1. HfV3O8 (Pc): r²SCAN+U net magnetic moment μ 0.25 μB/atom
2. Cs2LiAlCl6 (P-3m1, trigonal): r²SCAN+rVV10 volume 26.1 Å^3/atom
3. DyMg7 (I4/mmm): r2SCAN D_calc 2.89 g cm⁻³, E_compound − E_competing phases 10 meV atom⁻¹, DOS at the Fermi level 0.48 per eV per atom
4. Zn4Ga2As3I5 (Pmm2, orthorhombic): r²SCAN, without spin-orbit coupling, over all directions effective mass of electrons 0.16 m0
5. Fe2CrVO6 (R3, rhombohedral): r²SCAN+U largest local moment 3.89 μ_B, μ0M 0.58 T, energy by which FM order is favored over the best competing order -157 meV per magnetic atom
6. Ca4MgS5 (Immm, orthorhombic): r2SCAN ΔHf -2.28 eV per atom
7. Rb2AuAs (Cmcm, orthorhombic): r²SCAN+rVV10 D_calc 5.75 g cm⁻³, E_compound − E_competing phases -52 meV atom⁻¹, cohesion energy 2.70 eV per atom
8. magnesium molybdate (P2_1/m, monoclinic): r²SCAN+U bulk modulus 59 GPa
9. LiSr2AlSi2 (Ibam, orthorhombic): PBEsol ΔHf -0.45 eV per atom
10. HfCl2 (P63/mmc), temperature: 300: r²SCAN+D4 maximum directional lattice thermal conductivity at 300 K from the Boltzmann transport equation with r2SCAN 67.42 W m⁻¹ K⁻¹, isotope-pure κph at T = 300 K, averaged over directions (BTE, r2SCAN) 49.49 W m⁻¹ K⁻¹, four-phonon scattering fraction for heat-carrying modes at 300 K from the Boltzmann transport equation with r2SCAN 7.4 %, phonon mean free path at 50% cumulative lattice thermal conductivity at 300 K (BTE, r2SCAN) 147.6 nm, r2SCAN-BTE κl ∥ a at 300 K 67.42 W m⁻¹ K⁻¹, BTE-calculated b-direction phonon thermal conductivity κph at 300 K in r2SCAN 67.42 W m⁻¹ K⁻¹
11. thortveitite (scandium disilicate) (C2/m, monoclinic), temperature: 300: r2SCAN lattice thermal conductivity κL in the c direction at 300 K from the phonon BTE with the r2SCAN functional 10.86 W m⁻¹ K⁻¹; vs measured: thermal conductivity = 9.3 W/(m K) (polycrystal, 295 K, steady-state thermoreflectance)
12. Fe3Co3Rh2 (P4/mmm, tetragonal): r2SCAN largest local moment 3.22 μ_B, μ0M 2.01 T, magnitude of the spin polarization at the Fermi level 57 %, energy by which FM order is favored over the best competing order 42 meV per magnetic atom
13. LiZr3TaN6 (C2, monoclinic): r2SCAN ΔHf -1.60 eV per atom
14. RuAl2 (P6_222, hexagonal): r2SCAN volume 13.8 Å^3/atom
15. Mg17HgSi9 (R3, rhombohedral), temperature: 300, bands: hse06, carriers: holes, doping: 19: AMSET without the carriers' screening of phonons (r²SCAN's bands fitted to HSE06's, with spin-orbit coupling) hole mobility at 300 K (AMSET) 184 cm²/Vs, hole drift mobility along the second-best axis at T = 300 K from AMSET 203 cm²/Vs, POP share of the total hole scattering rate at 300 K (pure crystal) 91 %, hole POP scattering rate at 300 K (undoped crystal) 23.4 per ps, hole drift mobility μ computed using AMSET at a carrier density of 10¹⁹ cm⁻³ and 300 K 121 cm²/Vs, σ (p = 10¹⁹ cm⁻³, 300 K, AMSET) 193 S/cm
16. Li3SrNiBi5 (P2_1/m, monoclinic): r2SCAN ratio of the second-largest to the largest principal plasma energy 0.97, flat-surface solar absorptance 28 %, luminous transmittance in daylight (10 nm film) 62 %, −ε1/ε2 at 633 nm 3.18, reflectivity at 633 nm 67 %, reflectance difference between polarizations at 633 nm 73 points
17. chalcopyrite Ga0.5Al0.5N, wavelength: 193, thickness: 2000, diameter: 80, bias: 5, gap: HSE06, bands: semilocal: AMSET (on r²SCAN's bands) electron mobility in the photodiode 1029.9 cm²/Vs, hole drift mobility in the photodiode 68.1 cm²/Vs
18. BiSbTe3 (C2/m, monoclinic), temperature: 600, bands: hse06, carriers: electrons, doping: 19: AMSET without the carriers' screening of phonons (r²SCAN's bands fitted to HSE06's, with spin-orbit coupling) fraction of electron scattering due to polar phonons in the pure crystal at 600 K 90 %, Fröhlich scattering rate for electrons in the pristine material at 600 K 68.9 per ps, electron conductivity σn at 600 K (10¹⁹ electrons/cm³, AMSET) 180 S/cm, thermoelectric power from AMSET for 10¹⁹ electrons/cm³ at 600 K -284 μV/K
19. In4S3 (Pnnm): DD-r²SCANH with spin-orbit coupling calculated E_gap 1.29 eV
20. aluminum orthoborate (Cc, monoclinic): r2SCAN ε∞ (r2SCAN) 2.64
21. CaNd3Te4 (R-3m, rhombohedral): r²SCAN, from the optical spectrum ħω_p (Drude) 3.15 eV
22. Ti2MoCu(103) surface (P4/mmm, tetragonal): r2SCAN surface formation energy 2.21 J/m^2
23. BaTiO(BO3)F (P6_3, hexagonal): DD-r²SCANH with spin-orbit coupling smallest vertical gap relative to the band gap Eg, both from DD-r2SCANH 0.03 eV
24. LiHfPtGa (F-43m): HSE06 calculated minimum direct energy gap 2.57 eV, calculated band-gap energy (incl. SOC) 1.79 eV, D_calc 12.12 g cm⁻³, E_compound − E_competing phases -96 meV atom⁻¹
25. lead telluride (Cmcm, orthorhombic): HSE06, on the structure from rev-vdW-DF2, of the electrons alone, at long wavelengths optical birefringence from the HSE06 hybrid functional 1.184, index of refraction calculated with HSE06 4.394; vs measured: PbTe (Fm-3m): refractive index = 5.5 (at 10600 nm, 298 K)
26. Ge2SiO6 (P4_2/mnm, tetragonal): HSE06 calculated minimum direct energy gap 4.82 eV, calculated band-gap energy (incl. SOC) 4.82 eV, D_calc 5.68 g cm⁻³, E_compound − E_competing phases 74 meV atom⁻¹
27. boron oxyfluoride (Pnma, orthorhombic): r2SCAN calculated E_gap 7.86 eV
28. CdAlGe3Si3AsS (R3m, rhombohedral), temperature: 300: r2SCAN maximum directional lattice thermal conductivity at 300 K from the Boltzmann transport equation with r2SCAN 23.57 W m⁻¹ K⁻¹, isotope-pure κph at T = 300 K, averaged over directions (BTE, r2SCAN) 20.30 W m⁻¹ K⁻¹, four-phonon scattering fraction for heat-carrying modes at 300 K from the Boltzmann transport equation with r2SCAN 13.4 %, phonon mean free path at 50% cumulative lattice thermal conductivity at 300 K (BTE, r2SCAN) 70.2 nm, r2SCAN-BTE κl ∥ a at 300 K 23.57 W m⁻¹ K⁻¹, BTE-calculated b-direction phonon thermal conductivity κph at 300 K in r2SCAN 23.57 W m⁻¹ K⁻¹
29. SrCa3Al2Ge2O12 (Pm, monoclinic): r²SCAN+rVV10 ΔHf -2.74 eV per atom
30. MgCu2Si2(102) surface (I4/mmm, tetragonal): PBEsol surface formation energy 1.19 J/m^2
31. W2SiSe2S4 (P-3m1, trigonal), temperature: 300: r²SCAN+rVV10 lattice thermal conductivity κL in the c direction at 300 K from the phonon BTE with the r2SCAN functional 0.86 W m⁻¹ K⁻¹
32. CaCrP2O7 (P-1, triclinic): PBEsol+U low-frequency dielectric constant 8.3